First-principles data

| Crystal | Space group | System | Functional | Result | experimental value |
|---|---|---|---|---|---|
| ordered Sn0.125Ge0.875 | P-4m2 | - | hybrid DFT (HSE06) | calculated energy gap 0.3 eV | Sn0.125Ge0.875 (alloy, Fd-3m): band gap 0.44 eV (film, 295 K, micro-photoluminescence peak of the direct band-edge emission) |
| NiAs-type AuSn | - | (0001) in-plane biaxial strain of -2% | CHGNet 0.3.0 (machine-learned potential) | energy difference ΔE with respect to the unstrained lattice 1.904 meV per atom; mean biaxial stress (tension positive) -0.626 GPa | - |
| In3Al3As4P2 | Cm | - | r²SCAN-L | average electron effective mass 0.12 m0 | - |
| GaVO4 | C2/m | at the lattice parameters of GaNbO4 | DFT (PBEsol) | calculated Eg^dir 2.183 eV | - |
| CdRuNi2C | P4/mmm | uniaxially strained by +4.5% along [100] | WC | density of states within about 0.2 eV of the Fermi energy 0.489 states/eV per atom | - |
| Si | C2/m | +3.6% biaxial strain in (010), no Poisson relaxation | PET-MAD-S 1.6 (machine-learned potential) | lowest zone-centre optic mode frequency (negative when imaginary) 125.6 cm^-1 | - |
| ordered W0.75Mo0.25N | Fdd2 | - | DFT (PBEsol) | volume 10 A^3/atom | - |
| ordered Mg0.5Zn0.5O | C2/m | (001) in-plane biaxial strain of +1.5% | hybrid DFT (HSE06) | calculated Eg^dir 3.862 eV | Mg0.5Zn0.5O (alloy, P63mc): band gap 4.5 eV (film) |
| Hf2RuPdP2 | P-4m2 | - | DFT (r2SCAN) | bulk elastic modulus 168 GPa | - |
| Cd5MgS5Se | Cm | - | GLLB-SC | average electron effective mass 0.19 m0 | - |
| Pd2In | C2/m | - | DFT (r2SCAN) | density of states within about 0.2 eV of the Fermi energy 0.279 states/eV per atom; Voigt–Reuss–Hill shear modulus 49.69 GPa; E_VRH 134.0 GPa; Poisson's ratio (Voigt–Reuss–Hill average) 0.348; longitudinal sound speed in the polycrystalline material 4.402 km/s; polycrystalline transverse sound velocity 2.126 km/s | - |
| Nb6Fe7 | R-3m | at p = 8 GPa | HISS | calculated energy gap 0.0 eV | - |
| BiSbO4 | I4_1/amd | at the lattice parameters of BiVO4 | hybrid DFT (HSE06) | average electron effective mass 0.78 m0 | - |
| LiCrSe2 | R-3m | - | hybrid DFT (HSE06) | calculated energy gap 1.4 eV | - |
| Hf2N2Se | P6_3/mmc | (0001) in-plane biaxial strain of -0.8% | MS0 | directional harmonic mean hole mass ⟨1/mh*⟩⁻¹ 0.397 m0; energy difference ΔE with respect to the unstrained lattice 2.495 meV per atom; mean biaxial stress (tension positive) -3.024 GPa | - |
| Ti2CoPd2Si4 | P-3m1 | +1.6% uniaxial strain along [11-20] | v2-sregTM | density of states within about 0.2 eV of the Fermi energy 0.605 states/eV per atom | - |